First-principles data

| Compound | Space group | System | Functional | Remark | Result | experimental value |
|---|---|---|---|---|---|---|
| trigonal SnPtSSe₃ | P3m1, no. 156 | - | DFT (PBEsol) | doubtful: it includes the strain energy of another functional's geometry | ΔEf -0.4 eV per atom | - |
| 4H-SiC | - | (0001) in-plane biaxial strain of +4.5%, no out-of-plane cell relaxation | GW (G0W0 from PBEsol) | - | theoretical lowest direct band-gap energy E_dir 3.975 eV | unstrained SiC (cubic, F-43m): smallest direct gap 6.0 eV (300 K) |
| hexagonal WZrS₄ | P6̄m2, no. 187 | - | GFN1-xTB (tight binding) | doubtful: it relaxed to a cell whose proportions differ from the given one's by over 8%; without LO-TO splitting | highest-frequency Γ mode without LO–TO splitting 389 1/cm | - |
| rhombohedral CuIn | R3̄m, no. 166 | - | r2SCAN+D3(BJ) | doubtful: it includes the strain energy of another functional's geometry | ΔEf 0.2 eV per atom | - |
| trigonal AuIn | P3̄m1, no. 164 | - | TPSS | - | electronic density of states near the Fermi level (within about 0.2 eV) 0.399 states/eV per atom | - |
| cubic CaTiO₃ | Pm3̄m, no. 221 | - | DFT (PBEsol) | - | effective mass of electrons 0.53 m_e | - |
| cubic ordered Ta₀.₂₅Nb₀.₇₅C | Pm3̄m, no. 221 | - | DFT (r2SCAN) | - | electronic density of states near the Fermi level (within about 0.2 eV) 0.340 states/eV per atom | - |
| orthorhombic Ba₂LaAg₃O₇ | Pmmm, no. 47 | - | DFT (r2SCAN) | - | electronic density of states near the Fermi level (within about 0.4 eV) 0.168 states/eV per atom | - |
| trigonal ordered In₀.₂₅Ga₀.₇₅Se₀.₇₅S₀.₂₅ | P3m1, no. 156 | (0001)-plane biaxial strain: -2% | PBE+D3(BJ) | - | cell parameter a 3.712 Å; lattice parameter c 16.19 Å; calculated density 5.096 g/cm³; average distance from each atom to its closest neighbor 2.471 Å; shortest In–X distance (X in the first shell) 2.596 Å; first-shell In bond distance (max.) 2.613 Å | - |
| SiGe | P3m1 | at 2 GPa | DFT (PBE) | without LO-TO splitting | highest-frequency Γ mode without LO–TO splitting 478 1/cm | Si0.5Ge0.5 (diamond-type random alloy, Fd-3m): highest zone-centre phonon 490 cm⁻¹ (film, 300 K, Raman scattering) |
| orthorhombic TiW₃ | Cmmm, no. 65 | - | DFT (PBE) | - | theoretical E_gap 0.0 eV | - |
| rhombohedral Al₂O₃ | R3m, no. 160 | (0001)-plane biaxial strain: -3% | DFT (PBE) | - | cell parameter a 2.949 Å; lattice parameter c 17.78 Å; calculated density 3.792 g/cm³; average distance from each atom to its closest neighbor 1.851 Å; shortest O–X distance (X in the first shell) 1.703 Å; first-shell O bond distance (max.) 2.025 Å | unstrained Al2O3 (phase not stated): density 3.96 g/cm³ (whiskers) |
| rhombohedral Au₄Ag | R3̄m, no. 166 | - | PET-MAD-S 1.6 (machine-learned potential) | - | ΔEf 0.0 eV per atom | - |
| tetragonal AgTlI₂ | I4/mcm, no. 140 | (001)-plane biaxial strain: -0.5% | mBJ | - | theoretical lowest direct band-gap energy E_dir 2.017 eV | - |
| VHfS₂Se₂ | - | two-dimensional structure, uniaxial strain of +2% parallel to the shortest primitive vector | DFT (PBEsol) | - | net magnetization 0.2 μB/atom | - |
| orthorhombic In₂AlN₃ | Cmc2₁, no. 36 | - | revPBE+D3(BJ) | - | cell volume per atom 14 Å³ per atom | - |
| hexagonal HfCo₆Zn₅Ga | P6̄m2, no. 187 | - | DFT (PBE) | - | cell parameter a 4.909 Å; lattice parameter c 8.348 Å | - |
| trigonal ordered W₀.₅Mo₀.₅SSe | P3m1, no. 156 | - | GW (G0W0 from PBE) | - | theoretical E_gap 1.2 eV | W0.5Mo0.5SSe (alloy, P63/mmc): optical gap 1.74 eV (nanostructure, UV-Vis absorbance) |
| tetragonal MnFePt₂ | I4̄m2, no. 119 | [001] axis strained uniaxially by -1% | DFT (PBE) | - | cell parameter a 3.789 Å; lattice parameter c 7.936 Å; calculated density 14.61 g/cm³; average distance from each atom to its closest neighbor 2.679 Å; shortest Mn–X distance (X in the first shell) 2.679 Å; first-shell Mn bond distance (max.) 2.743 Å | - |
| monoclinic Fe₂CoNiB₄ | Pm, no. 6 | - | MACE-MPA-0 (machine-learned potential) | - | cell volume per atom 8 Å³ per atom | - |
| tetragonal Ni₂Cu₂N | P4/mmm, no. 123 | [110] axis strained uniaxially by -0.8% | r2SCAN+rVV10 | - | largest atomic spin magnetic moment 0.527 μ_B | - |
| HfSnS4 | P-3m1 | at 2 GPa | PBE0 | - | theoretical E_gap 2.2 eV | - |
| hexagonal YFe₅ | P6/mmm, no. 191 | - | WC | - | electronic density of states near the Fermi level (within about 0.2 eV) 0.903 states/eV per atom; spin polarization ratio near the Fermi energy 4.49 %; largest atomic spin magnetic moment 1.981 μ_B | - |
| Hf2SnSiO8 | I-4m2 | -3% biaxial strain in the (110) plane | PET-OMAD-S (machine-learned potential) | - | E_strain 20.49 meV per atom; half-trace of the in-plane stress tensor (compression negative) -9.366 GPa | - |